Calculated properties

| crystal | symmetry | case | method | remark | result | experiment |
|---|---|---|---|---|---|---|
| Ga3AlIn2N6 | P31m | (10-10) surface, 14.8 Å film | r²SCAN | doubtful: it includes the strain energy of another functional's geometry | specific surface energy 1.7 J/m2 | - |
| SnPtS4 | P2/m, #10 | 2D sheet, 1-layer | DFT-LDA | doubtful: it includes the strain energy of another functional's geometry | enthalpy of formation -0.5 eV atom⁻¹ | - |
| KLaTi2O6 | P4/mmm, #123 | barium substitutional on lanthanum, 1 out of 4 | WC | doubtful: it includes the strain energy of another functional's geometry | ΔE_sub 3.6 eV | - |
| NbWS3Te | P3m1, #156 | - | rev-vdW-DF2 | doubtful | DOS near EF (about ±0.4 eV) 0.479 states/eV per atom | - |
| 4H-germanium | - | - | GGA-PBEsol | - | volume 23 A^3/atom | Ge (Fd-3m): volume = 22.63 Å³/atom (298 K, diffraction) |
| GeSnSiN4 | Cm, #8 | - | GGA-PBE | - | alloy formation enthalpy from the R3m parent compounds GeSi2N4 and GeSn2N4 60.13 meV per atom | - |
| MoGeSi | I4mm, #107 | (1 0 0) slab, film 6.6 angstroms in thickness | GGA-PBE | - | specific surface energy 2.2 J/m2 | - |
| ScTlSe2 | R-3m, #166 | (11-20) slab, film 3.9 angstroms in thickness | GGA-PBEsol | - | specific surface energy 0.4 J/m2 | - |
| HfSnS4 | P3m1, #156 | phosphorus substitutional on sulfur (site 3 of 4), doped with 2.78% phosphorus | PBE+D3(BJ) | - | unit-cell parameter a 3.645 Å; unit cell dimension c 11.54 Å; average distance from the dopant site to its 3 nearest neighbors 2.568 Å; relative change in mean atomic volume -0.454 % | - |
| Ga3PAs2 | P3m1, #156 | zinc substitutional on gallium (next to 3 As and 1 P), 1 out of 12 | PET-OMat-S (machine-learned potential) | - | ΔE_sub 0.5 eV | - |
| AlGaAs2 | P-4m2, #115 | (1 0 0) slab, film 14.3 angstroms in thickness | DFT-LDA | doubtful: it includes the strain energy of another functional's geometry | specific surface energy 0.9 J/m2 | - |
| galena (lead monosulfide) | - | selenium substitutional on sulfur, 1 out of 16 | GGA-PBE | - | computed largest energy gap near the Fermi level 0.481 eV; computed energy separation between the highest filled and lowest empty states 0.481 eV | undoped PbS (galena, Fm-3m): band gap = 0.4 eV |